Calculated properties

AgCd2GaSe4 (Cm), +2% biaxial strain in the (010) plane by DFT-r2SCAN -> computed band gap 0.0 eV; vs experiment: unstrained AgCd2GaSe4 (Pmn21): band gap 1.7 eV (293 K, optical absorption edge)